| Crystal | Symmetry | System | Functional | Result | expt. |
|---|---|---|---|---|---|
| Ge2SiN4 | Imma | -2.25% biaxial strain in the (001) plane, other dimensions held | DFT-PBEsol | computed minimum direct band gap 2.478 eV | - |
| monoclinic Ac4Se3STe2 | Cm, No. 8 | under uniaxial strain of +0.5% in the [010] direction | rMGGAC | computed minimum direct band gap 2.958 eV | - |
| tetragonal Ge5Si | I-4m2, No. 119 | (001) plane strained biaxially by +0.8% | rSCAN | computed minimum direct band gap 0.626 eV | - |
| tetragonal AlBAs2 | P-4m2, No. 115 | (001) plane strained biaxially by -0.5% | WC | computed minimum direct band gap 0.647 eV | - |
| trigonal InSiTe3 | P-31m, No. 162 | - | HSE06+D3 | computed minimum direct band gap 1.316 eV | - |
| monoclinic platinum diphosphide | C2/c, No. 15 | - | HSEsol | computed minimum direct band gap 0.791 eV | - |
| monoclinic Pb4SSe2Te | P2/m, No. 10 | (001) plane strained biaxially by +0.8% | DFT-HSE06 | computed minimum direct band gap 0.670 eV | - |
| tetragonal LiHg2GaTe4 | I-42m, No. 121 | - | DFT-HSE06 | computed minimum direct band gap 1.213 eV; directionally averaged hole effective mass (harmonic mean) 0.218 m₀ | - |
| Zn3S2Se | P63mc | - | HISS | computed minimum direct band gap 3.251 eV | - |
| HfSnPtSe6 | R3 | +2.4% biaxial strain in the (0001) plane, other dimensions held | HSEsol | computed minimum direct band gap 1.592 eV | - |
| rhombohedral Na2SrPbCl6 | R3, No. 146 | +3.38% [11-20]/[1-100] shear strain | DFT-HSE06 | computed minimum direct band gap 5.373 eV | - |
| Al2Se2Te | I41md | -4.5% uniaxial strain along [100] | PBE0 | computed minimum direct band gap 3.834 eV | - |
| cubic ZrAuAl | F-43m, No. 216 | - | DFT (LDA) | computed minimum direct band gap 0.460 eV | - |
| orthorhombic CsH2I | Pmmn, No. 59 | - | HSE06+D3 | computed minimum direct band gap 5.527 eV | - |
| trigonal PbMg3SeTe3 | P3m1, No. 156 | - | DSH | computed minimum direct band gap 2.699 eV | - |
| anti-B-sesquioxide-type trimagnesium dinitride | - | - | DFT-HSE06 | computed minimum direct band gap 2.693 eV | Mg3N2 (Ia-3): band gap = 2.8 eV |
| orthorhombic PbHgSTe | Pmm2, No. 25 | lattice fixed to that of CdHgSTe | Hartree-Fock+SOC | computed minimum direct band gap 5.777 eV | - |
| tetragonal Al4PAs2Sb | P-42m, No. 111 | - | DFT-HSE06 | computed minimum direct band gap 1.263 eV | - |
| monoclinic MgZnSn2As4 | Pc, No. 7 | lattice fixed to that of MgZnGe2As4 | DFT-r2SCAN | computed minimum direct band gap 1.075 eV | - |
| trigonal ScAlPAs | P3m1, No. 156 | - | DFT-HSE06 | computed minimum direct band gap 2.446 eV | - |
| orthorhombic Al3As2Sb | Pmn21, No. 31 | - | DFT-HSE06 | computed minimum direct band gap 1.280 eV; directionally averaged hole effective mass (harmonic mean) 0.305 m₀ | - |
| cubic KLiO | F-43m, No. 216 | lattice fixed to that of LiAgO | HISS | computed minimum direct band gap 6.542 eV | - |
| tetragonal hydrogen | I4/mmm, No. 139 | at p = 3 GPa | HISS | computed minimum direct band gap 11.12 eV | H2 (solid, P63/mmc) at ambient pressure: optical gap = 11.1 eV (solid hydrogen, absorption edge, approximate) |
| orthorhombic ScAl2GaN4 | Pmm2, No. 25 | - | DFT-PBEsol | computed minimum direct band gap 2.618 eV | - |